formula & symmetry & functional & volume [A^3/atom] & measured \\
\hline
BaPdSe$_3$Zr & P2$_1$/m & r2SCAN+rVV10 & 24 & - \\
Sr2Cu4As3P & P-4m2 & r2SCAN meta-GGA & 18 & - \\
Ba4AuTe3 & Pmmm & r2SCAN+rVV10 & 42 & - \\
Ca$_5$Mg & Cmmm & r2SCAN meta-GGA & 39 & - \\
At$_2$SeSr$_2$ & P$\bar{3}$m1 & r2SCAN+rVV10 & 40 & - \\
Ca2PdAu3 & Pmm2 & r2SCAN meta-GGA & 22 & - \\
Pb$_3$Se$_4$Sr & I4/mmm & r2SCAN+rVV10 & 29 & - \\
Br$_4$InLiMn & P2$_1$/m & r2SCAN+U+rVV10 & 29 & - \\
D022 MoNi$_3$ & - & r2SCAN meta-GGA & 12 & MoNi3 (Pmmn): volume = 11.90 Å³/atom (diffraction) \\
C$_{10}$H$_8$N$_4$ & P$\bar{1}$ & r2SCAN+rVV10 & 10 & volume = 10.44 Å³/atom (298 K, diffraction) \\
MnNbO$_6$Ta & P2$_1$2$_1$2 & r2SCAN+U & 12 & - \\
C$_{18}$H$_{12}$O$_{14}$Y$_2$ & P$\bar{1}$ & r2SCAN+rVV10 & 11 & volume = 10.93 Å³/atom (293 K, diffraction) \\
In9Sn4S17 & Pbam & r2SCAN meta-GGA & 22 & - \\
Bi$_2$CdO$_6$Pt & R3 & r2SCAN meta-GGA & 14 & - \\
ClF$_6$K$_3$Re & P4/mbm & r2SCAN meta-GGA & 18 & - \\
Sm2SiAt2 & R-3m & r2SCAN+rVV10 & 35 & - \\